First-principles data

ZrTi₂CuO (space group I4/mcm, No. 140)
functional: HSE06
electronic density of states near the Fermi level (within about 0.2 eV): 0.589 states/eV per atom

HfTi₂N₂ (space group Immm, No. 71), at p = 5 GPa
functional: vdW-DF3-opt2
electronic density of states near the Fermi level (within about 0.2 eV): 0.400 states/eV per atom

YTa₂Ni₂ (space group I4/mmm, No. 139)
functional: PBEsol
electronic density of states near the Fermi level (within about 0.2 eV): 1.362 states/eV per atom

Sr₂Cr₃As₂O₂ (space group I4̄m2, No. 119), -3% biaxial strain parallel to (001)
functional: PBEsol
electronic density of states near the Fermi level (within about 0.2 eV): 0.559 states/eV per atom
DOS spin polarization near E_F: 46.13 %
largest local spin magnetic moment μ_spin: 2.619 μ_B
E(ε) − E(0): 13.61 meV atom⁻¹
mean in-plane stress (negative in compression): -4.767 GPa
experiment: unstrained Sr2Cr3As2O2 (I4/mmm): ordered moment = 2.19 μB (for Cr, 4 K, neutron powder diffraction)